1. L12 ZrRh3: r2SCAN+D4 longitudinal acoustic velocity (vL) 6.03 km s⁻¹, transverse sound velocity 3.35 km s⁻¹, Debye temp. 447 K; vs experimental value: Debye temperature 436 K (calorimetric)
2. Tl6SeI4 (space group P4/mnc): PBE0 atomic volume 40.6 A^3/atom; vs experimental value: volume 37.04 Å³/atom (diffraction)